Simulation summary

When NbPdAg [#107] is calculated with DFT (PBEsol), the mean Fermi speed is 1.929 10⁵ m/s.
We ran HSE06 hybrid DFT on ScPt2Ni [I4/mmm] and found that its computed energy band gap is 0.0 eV.
We ran PBE0 on LaScAg2Cd2Sb4 [P3m1] and found that its computed lowest direct band-gap energy E<sub>dir</sub> is 1.567 eV.
When HfZrSi<sub>2</sub>O<sub>8</sub> [#8] (keeping the HfZrTi<sub>2</sub>O<sub>8</sub> lattice) is calculated with DFT (PBEsol), the computed lowest direct band-gap energy E<sub>dir</sub> is 4.281 eV.
We ran r2SCAN+D3(BJ) on Li<sub>2</sub>MgHgF<sub>6</sub> [#123] and found that its formation energy is -2.5 eV atom⁻¹.
We ran DFT (PBEsol) on CoNiAl<sub>2</sub> [#225] and found that its computed energy band gap is 0.0 eV.
We ran HSEsol on an isolated sheet of BiSbTe<sub>3</sub> (uniaxially strained by +1% along a shortest lattice vector) and found that its computed lowest direct band-gap energy E<sub>dir</sub> is 1.399 eV.
When FeCoPd<sub>4</sub> [#11] is calculated with DFT (PBEsol), the volume per atom is 14 A^3/atom.
Experiment gives C6H6N2O5 (P21/c) a volume of 10.14 Å³/atom (150 K, diffraction). We ran r2SCAN+D3(BJ) on C6H6N2O5 [P21/c] and found that its volume per atom is 10 A^3/atom.
We ran HSE06 hybrid DFT on Y<sub>2</sub>Ru<sub>6</sub>Al<sub>3</sub>B [#187] (remark: doubtful: it relaxed to a cell whose proportions differ from the given one's by over 8%) and found that its volume per atom is 16 A^3/atom.
When La<sub>2</sub>Ru<sub>3</sub>CoAl<sub>4</sub> [#115] (keeping the La<sub>2</sub>Ru<sub>3</sub>CoGa<sub>4</sub> lattice) is calculated with HSE12s, the density of states within about 0.2 eV of the Fermi energy is 0.381 states/eV per atom.
We ran B3LYP on AlIn<sub>2</sub>GaP<sub>3</sub>Sb [#6] ((001) in-plane biaxial strain of +1.6%, no out-of-plane cell relaxation) and found that its computed lowest direct band-gap energy E<sub>dir</sub> is 1.391 eV.
When RbGeBi [#186] (sheared by +5.4% between the [1-100] and [0001] axes) is calculated with r2SCAN meta-GGA, the nearest-neighbor distance averaged over all atoms is 3.049 Å, the shortest Rb–X distance (X in the first shell) is 3.482 Å and the longest Rb–X distance (X = first-shell neighbor) is 4.315 Å.
When PuO2 (Fm-3m) is measured, the formation enthalpy is -1058.4 kJ/mol (298 K). We ran r2SCAN meta-GGA on PuO<sub>2</sub> (plutonium(IV) oxide) [#141] and found that its formation energy is -3.4 eV atom⁻¹.
When Cr<sub>7</sub>Ge [#200] (ε<sub>biax</sub> = +1% in the (111) plane) is calculated with HSE06 hybrid DFT, the computed energy band gap is 0.0 eV.
We ran PBEsol+DMFT on Ni<sub>2</sub>Zn [#71] and found that its highest long-lived on-site d-electron moment in the paramagnetic (PM) phase is 0.164 Bohr magnetons, its max. instantaneous d moment is 0.965 Bohr magnetons and its quasiparticle mass enhancement factor m*/m<sub>b</sub> is 1.739.
When Ga<sub>2</sub>InPAs<sub>2</sub> [#156] (ε<sub>biax</sub> = +1.5% in the (0001) plane) is calculated with PET-OMAD-S (machine-learned potential), the volume per atom is 24 A^3/atom.
We ran r2SCAN+rVV10 on VCrP [#162] and found that its volume per atom is 14 A^3/atom.
We ran optB88-vdW on AuAlTiSe<sub>4</sub> [#82] and found that its computed energy band gap is 0.8 eV.
When HfZrSbP [P-6m2] is calculated with WC (remark: doubtful: it includes the strain energy of another functional's geometry), the formation energy is -1.1 eV atom⁻¹.
When Pb<sub>3</sub>HfTi<sub>2</sub>O<sub>9</sub> [#6] is calculated with revTPSS (remark: doubtful), the electron effective mass m* is 1.02 m₀.
When Ti<sub>4</sub>GaSn [#187] ((0001) in-plane biaxial strain of +1%, no out-of-plane cell relaxation) is calculated with MS-PBEl, the density of states within about 0.2 eV of the Fermi energy is 0.979 states/eV per atom, the elastic strain energy is 3.417 meV/atom and the mean in-plane normal stress in the tension-positive convention is 3.293 GPa.
When Pb<sub>2</sub>Hf<sub>2</sub>ZrO<sub>8</sub> [#12] (20 GPa) is calculated with DFT (PBEsol), the photon energy at which the absorption coefficient reaches 10 μm⁻¹ is 3.618 eV, the reflectance at 589 nm is 18.37 %, the index of refraction at 589 nm is 2.500, the extinction coefficient κ (λ = 589 nm) is 0.000, the index of refraction at 193 nm is 2.551 and the extinction coefficient κ (λ = 193 nm) is 1.403.
We ran rVV10 on C14H30Cl2N4O8 [P1] (at 4 GPa) and found that its minimum optical phonon frequency ω<sub>min</sub> at the Γ point (imaginary modes negative) is 44.10 cm^-1.
We ran r2SCAN meta-GGA on La<sub>4</sub>PSbAs<sub>2</sub> [#65] and found that its volume per atom is 31 A^3/atom.
We ran PET-MAD-S 1.6 (machine-learned potential) on SrZrN<sub>2</sub> [#122] and found that its volume per atom is 18 A^3/atom.
When CuAl8 [I4/mmm] (+2% biaxial strain in the (001) plane, other dimensions held) is calculated with MACE-MPA-0 (machine-learned potential), the elastic strain energy is 6.751 meV/atom and the mean in-plane normal stress in the tension-positive convention is 3.288 GPa.
When CdCN<sub>2</sub> (cadmium carbodiimide) [#166] (ε<sub>biax</sub> = -0.8% in the (0001) plane) is calculated with vdW-DF-cx, the electron effective mass m* is 0.69 m₀.
As measured, unstrained MoC (phase not stated) has a band gap of 0 eV (a metal, no gap). When MoC (molybdenum monocarbide) [#187] (keeping the VC lattice) is calculated with TPSS, the computed energy band gap is 0.0 eV.
When NbSn3S5Se3 [Cm] (at 2 GPa) is calculated with MS1, the computed energy band gap is 0.0 eV.
We ran LAK on Sr<sub>2</sub>SbTaO<sub>6</sub> [#225] (6 GPa) and found that its volume per atom is 15 A^3/atom.
We ran r2SCAN meta-GGA on Sn<sub>2</sub>Te<sub>3</sub> [#166] (ε<sub>biax</sub> = +3.6% in the (0001) plane) and found that its density of states within about 0.2 eV of the Fermi energy is 0.465 states/eV per atom.